Calculated properties

Calculations on In2O7Si2 (space group #12) with AK13 (remark: doubtful) yield a hole mass (harmonic mean over directions) of 3.095 m_e.
Calculations on CuNiSiSr (space group #186) (+0.8% uniaxial strain along [11-20]) with PBEsol yield a computed band gap of 0.00 eV.
With r2SCAN-L, we obtain for Ag5LaSe4 (space group #12) an energy of formation of -0.61 eV/atom.
With r2SCAN, we obtain for CoAlGe (space group I-4m2) a density of states within about 0.4 eV of the Fermi level of 0.652 states/eV per atom.
Calculations on gray As (space group #166) (+3% uniaxial strain along [11-20]) with r2SCAN+D3(BJ) yield a mean transverse strain of -1.258 %.
Calculations on Fe2AsI (space group R3m) with PBEsol (remark: doubtful) yield a density of states within about 0.2 eV of the Fermi level of 1.029 states/eV per atom.
With r2SCAN, we obtain for Hg3BiI3 (space group Pm) (-1.5% uniaxial strain along [010]) a lattice constant a of 7.573 Å, a lattice constant b of 5.059 Å, a lattice constant c of 7.627 Å, a density of 6.942 g/cm³, a mean distance to the nearest neighbour of 2.855 Å and a shortest distance from Hg to its first shell of neighbours of 2.764 Å.
With r2SCAN, we obtain for CdNa2Sb2Sr (space group #115) (remark: doubtful) a hole mass (harmonic mean over directions) of 1.768 m_e.
Calculations on F5Na (space group #141) with PBE0-1/3 yield a computed band gap of 3.77 eV.
Calculations on Cl6K2Pu (space group #12) with v2-sregTM yield a net moment of 0.45 μB/atom.
Calculations on rock-salt GeSe (space group #225) (at 2 GPa) with r2SCAN+rVV10 yield a bulk modulus of 73 GPa. When GeSe (Pnma) at ambient pressure is measured, the bulk modulus is 37.9 GPa.
With PBEsol, we obtain for ordered In0.5Ga0.5S0.75Te0.25 (space group #6) a shear modulus (Hill average) of 23.69 GPa, a Young's modulus (Hill average) of 58.44 GPa, a Poisson's ratio (Hill average) of 0.233, a longitudinal speed of sound in a polycrystal of 3.596 km/s and a transverse speed of sound in a polycrystal of 2.121 km/s.
Calculations on Mg7MnO8 (space group P4/mmm) with rigid-ion Morse (force field) yield a volume of 9.7 Å³/atom.
With PBEsol, we obtain for ordered Zr4CuAs0.5P0.5 (space group #83) (at 10 GPa) a density of states within about 0.4 eV of the Fermi level of 0.832 states/eV per atom.
Calculations on FLuS (space group #129) with r2SCAN yield a bulk modulus of 121 GPa.
Calculations on Fe3Zn (space group Immm) with MACE-MPA-0 (machine-learned potential) yield a lowest optical phonon at the zone centre (negative if imaginary) of 114.9 cm⁻¹.
Calculations on CdZr3S (space group Cmcm) with r2SCAN yield an energy of formation of -0.82 eV/atom.
With r2SCAN+D3(BJ)-ATM, we obtain for Mo3S8Ta (space group #44) (remark: doubtful: it includes the strain energy of another functional's geometry) an energy of formation of -1.11 eV/atom.
With HSE06+D3(BJ), we obtain for C10H4Cl5NO2S (space group #2) (-3% uniaxial strain along [001]) (remark: without LO-TO splitting) a top optical phonon of 3234 cm-1.
With PET-OMat-S (machine-learned potential), we obtain for Al2S5SeZn3 (space group #146) (+1% biaxial strain in the (0001) plane) a volume of 22.2 Å³/atom.
Calculations on LaPbRu (space group #129) with PET-MAD-S 1.6 (machine-learned potential) yield an energy of formation of -0.39 eV/atom.
Calculations on GaAlBSb3 (space group Cm) with PBEsol yield a bulk modulus of 65 GPa.
With MACE-MPA-0 (machine-learned potential), we obtain for Al5NbNi2 (space group #139) a volume of 13.8 Å³/atom.
With PET-OMat-S (machine-learned potential), we obtain for spinel CuRh2S4 (space group #227) a volume of 17.1 Å³/atom. Measurements on it find a volume of 16.76 Å³/atom (diffraction).